Simulation summary

rock-salt CaTe in Fm-3m
functional: optB86b-vdW
a: 6.334 Å
measured: a = 6.345 Å (rocksalt)

CoSb3 in Im-3
functional: r²SCAN+D4
remark: without LO-TO splitting
maximum zone-center phonon frequency (no LO-TO splitting): 274 cm⁻¹
measured: highest zone-centre phonon 275 cm⁻¹ (infrared reflectivity)